rev-vdW-DF2 gives 1T-FeCl2 a mean atomic volume of 20.3 A^3/atom. When FeCl2 (R-3m) is measured, the volume is 21.91 Å³/atom (diffraction).

GGA-PBEsol predicts that trigonal Ti2WCu3 (space group #156) (under 15 GPa) has a mean atomic volume of 12.9 A^3/atom.

GGA-PBEsol gives hexagonal TiS (space group #187) (-2% strain applied along the [0001] axis) a mean atomic volume of 14.2 A^3/atom. Experimentally, unstrained TiS (R-3m) has a volume of 14.86 Å³/atom (diffraction).

rev-vdW-DF2 predicts that trigonal HfZrNbSe6 (space group #156) has a mean atomic volume of 23.8 A^3/atom.

GFN1-xTB (tight binding) predicts that trigonal NbSi3C2Ge2 (space group #156) has a mean atomic volume of 16.6 A^3/atom.

GGA-PBE gives trigonal Ta2HfNbCo6Ge2 (space group #156) a mean atomic volume of 13.5 A^3/atom.

r²SCAN predicts that monoclinic Sn2ZnO3 (space group #12) (biaxially strained by +3% in the (001) plane) has a mean atomic volume of 17.2 A^3/atom.

GGA-PBEsol gives In3PAs2 (space group I-4m2) (+3% biaxial strain in the (001) plane) a mean atomic volume of 27.9 A^3/atom.

DFT-LDA gives cubic Rb4Ca3CdCl12 (space group #229) a mean atomic volume of 27.9 A^3/atom.

GFN1-xTB (tight binding) gives WMoS2Se2 (space group P3m1) (-1% biaxial strain in the (0001) plane) a mean atomic volume of 17.9 A^3/atom.

PET-OMat-S (machine-learned potential) predicts that CdZnS2 (space group P3m1) (+2.4% biaxial strain in the (10-10) plane) has a mean atomic volume of 23.7 A^3/atom.

r²SCAN predicts that trigonal WMoN2 (space group #156) has a mean atomic volume of 10.1 A^3/atom.

PET-OMAD-S+D3(BJ) (machine-learned potential) gives tetragonal Zr2SiN4 (space group #122) a mean atomic volume of 12.2 A^3/atom.

GGA-PBEsol predicts that cubic perovskite SrCoO3 (biaxially strained by -0.5% in the (001) plane) has a mean atomic volume of 10.8 A^3/atom. When unstrained SrCoO3 (Pm-3m) is measured, the volume is 11.23 Å³/atom (diffraction).

GGA-PBEsol gives monoclinic RbFePBr (space group #9) (+3% strain applied along the [001] axis) (remark: doubtful) a mean atomic volume of 26.6 A^3/atom.

optB88-vdW gives orthorhombic Ni3B (space group #62) (under 6 GPa) a mean atomic volume of 9.2 A^3/atom. Measurements on Ni3B (Pnma) at ambient pressure find a volume of 9.48 Å³/atom (293 K, diffraction).

DFT-LDA predicts that hexagonal GaTe (space group #194) has a mean atomic volume of 29.1 A^3/atom. As measured, GaTe (C2/m) has a volume of 29.94 Å³/atom (diffraction).

DFT-LDA predicts that ε-HfH2 (space group I4/mmm) has a mean atomic volume of 8.3 A^3/atom. Experiment gives it a volume of 8.79 Å³/atom (diffraction).

GGA-PBE predicts that Ga2AlAs3 (space group P3m1) has a mean atomic volume of 23.7 A^3/atom.

rigid-ion Morse (force field) gives tetragonal ZrGeO4 (space group #115) a mean atomic volume of 10.9 A^3/atom. In experiments on ZrGeO4 (I41/a), the volume is 10.41 Å³/atom (diffraction).

SevenNet-l3i5 (machine-learned potential) predicts that tetragonal PdSe (space group #84) has a mean atomic volume of 20.6 A^3/atom. When PdSe (P42/mbc) is measured, the volume is 19.50 Å³/atom (153 K, diffraction).

LAK gives Ca2LaSiP (space group P4mm) a mean atomic volume of 33.5 A^3/atom.

PBE+D3(BJ) predicts that trigonal Te has a mean atomic volume of 31.8 A^3/atom. Experimentally, it has a volume of 34.00 Å³/atom (diffraction).

GGA-PBEsol predicts that monoclinic ZrTi2PdSi4 (space group #6) (biaxially strained by +1.5% in the (010) plane) has a mean atomic volume of 15.5 A^3/atom.

PET-OMAD-S+D3(BJ) (machine-learned potential) gives hexagonal InAlN2 (space group #187) a mean atomic volume of 12.3 A^3/atom.

GGA-PBE predicts that tetragonal Fe3Ni5Zn2 (space group #123) has a mean atomic volume of 11.6 A^3/atom.

PET-MAD-S 1.6 (machine-learned potential) gives hexagonal TiNbAlC (space group #187) a mean atomic volume of 14.1 A^3/atom.

PET-OMat-S (machine-learned potential) predicts that EuCo2Al9 (space group P6/mmm) (at 10 GPa) has a mean atomic volume of 15.8 A^3/atom. Experiment gives EuCo2Al9 (P6/mmm) at ambient pressure a volume of 17.40 Å³/atom (293 K, diffraction).

GGA-PBE gives cubic RuCuAl (space group #216) (biaxially strained by +1.5% in the (111) plane) a mean atomic volume of 15.3 A^3/atom.

GGA-PBEsol predicts that trigonal SnSiGe2 (space group #157) (biaxially strained by +1.5% in the (0001) plane) has a mean atomic volume of 25.4 A^3/atom.

DFT-LDA gives w-BN a mean atomic volume of 5.8 A^3/atom. Experiment gives BN (F-43m) a volume of 5.91 Å³/atom (diffraction).

optB86b-vdW gives rock salt ZrN (space group #225) a mean atomic volume of 12.0 A^3/atom. Experimentally, ZrN (Fm-3m) has a volume of 11.99 Å³/atom (diffraction).